hexagonal InGaO3 in P63/mmc by LDA -> CBM effective mass 0.19 m0
SnSi2Ge3 in P3m1 by GGA-PBE -> density of electronic states g(E) within roughly 0.2 eV on either side of the Fermi level 0.048 states/eV per atom
tetragonal In₂PAs in P4̄m2 by GGA-PBE -> atomic volume 28.0 Å³/atom
orthorhombic tetraindium triselenide (In₄Se₃) in Pnnm, (001) plane strained biaxially by +3.6% by GGA-PBEsol -> unit-cell edge length a 12.72 Å, lattice parameter b 15.40 Å, lattice parameter c 4.038 Å, D_calc 5.846 g cm⁻³, average nearest-neighbor distance ⟨dNN⟩ 2.729 Å, d_min(Se–first shell) 2.643 Å [experiment: In4Se3 (orthorhombic layered, Pnnm): a = 15.29, b = 12.307, c = 4.081 Å (powder XRD, on the paper's own axes)]
cubic tin nitride (Sn₃N₄) in I4̄3d by PET-OMat-S (machine-learned potential) -> empirical Vickers hardness estimate 6.614 GPa [experiment: Sn3N4 (Fd-3m): nanoindentation hardness 13 GPa (polycrystal, load 0.003 N, nanoindentation)]
Sr2HfSnO6 in I4/m by revTPSS -> theoretical minimum direct band gap 4.364 eV
rhombohedral NiFe in R3̄m by GGA-PBEsol -> total magnetic moment per atom 1.57 Bohr magnetons per atom [experiment: Fe0.5Ni0.5 (alloy, Fm-3m): saturation moment per atom 1.65 μB (magnetisation)]
monoclinic Cu₄In₃AlO₈ in P2/m by MACE-MPA-0 (machine-learned potential) -> atomic volume 13.3 Å³/atom
CoNi2Si6 in P-3m1, -0.5% biaxial strain in the (0001) plane by GGA-PBE -> unit-cell edge length a 3.801 Å, lattice parameter c 9.359 Å, D_calc 4.890 g cm⁻³, average nearest-neighbor distance ⟨dNN⟩ 2.309 Å, d_min(Si–first shell) 2.287 Å, maximum distance from Si to its first-shell neighbors 2.686 Å
trigonal Ga₃B₅N₆P₂ in P3m1 by r²SCAN+rVV10 -> theoretical minimum direct band gap 0.204 eV
cubic Mn₃Ni₂₀As₆ in Fm3̄m by GGA-PBE -> atomic volume 12.7 Å³/atom
orthorhombic Li₄AgCl₅ in Immm by PW91 -> CBM effective mass 0.56 m0